Computed values

At the PBE+D3(BJ) level, HfTaSi2O8 (C2/m) (-2.25% biaxial strain in the (100) plane, other dimensions held) shows an energy relative to the unstrained cell of 15.26 meV/atom and a mean in-plane stress, positive in tension of -9.177 GPa.

Experimentally, GeBi2Te4 (R-3m) has a volume of 29.61 Å³/atom (diffraction). At the optB88-vdW level, GeBi2Te4 (R-3m) shows a volume of 34.1 Å³/atom.

When LiBr (Fm-3m) is measured, the volume is 20.81 Å³/atom (diffraction). According to MS2, wurtzite lithium bromide has a volume of 24.9 Å³/atom.

At the DFT-LDA level, Ga3AlN3P (P3m1) shows a volume of 12.7 Å³/atom.

At the MACE-MPA-0 (machine-learned potential) level, SrHgPBr (Pmm2) shows a formation energy of -0.93 eV/atom.

At the PBE0@PBE level, GeCO4 (Cc) shows a computed band gap of 7.10 eV.

Experimentally, unstrained Mn3Sn0.5Ge0.5C (alloy, Pm-3m) has a saturation moment per atom of 0.144 μB (1.8 K, isothermal magnetization M(H)). At the GGA-PBEsol level, ordered Mn3Sn0.5Ge0.5C (P4/mmm) (ε_biax = -1.5% in the (001) plane) shows a net magnetic moment of 0.58 μB/atom.

According to PET-OMat-S (machine-learned potential), Sc2YN3 (C2/m) (remark: without LO-TO splitting) has a highest zone-center phonon frequency of 615 cm-1.

At the GGA-PBE level, ordered Hg0.5Cd0.5Te (R3m) shows a density of 6.498 g/cm³ and a mean distance to the nearest neighbour of 2.864 Å.

At the DFT-LDA level, ordered Na2S0.5Se0.5 (P4/mmm) (ε_biax = -2% in the (001) plane) shows a computed band gap of 2.18 eV.

Measurements on SnSSe (alloy, P-3m1) find a band gap of 1.59 eV (nanostructure, diffuse reflectance). At the HSE06 hybrid DFT level, SnSSe (P-3m1) shows a computed band gap of 0.00 eV.

According to GGA-PBEsol, Zn3SSe2 (P3m1) (+1% [1-100] uniaxial strain) has a lattice constant a of 3.947 Å, a lattice constant c of 9.591 Å, a density of 4.991 g/cm³, a mean distance to the nearest neighbour of 2.380 Å, a shortest distance from Zn to its first shell of neighbours of 2.321 Å and a longest distance from Zn to its first shell of neighbours of 2.445 Å.

According to HSE06 hybrid DFT, AlLuTa2O8 (P2) has a computed band gap of 5.24 eV.

Experimentally, SiC (P63mc) has a band gap of 3.23 eV (4H, indirect). At the DFT-LDA level, 4H-SiC (P63mc) shows a computed band gap of 2.17 eV.

At the AM05 level, ordered Sn0.5Ge0.5As (I-42d) shows a density of states within about 0.2 eV of the Fermi level of 0.265 states/eV per atom.

At the PW91 level, PtAg3 (Cmmm) (on the lattice of CoAg3) shows a density of states within about 0.2 eV of the Fermi level of 0.317 states/eV per atom and a mean Fermi velocity of 9.804 10⁵ m/s.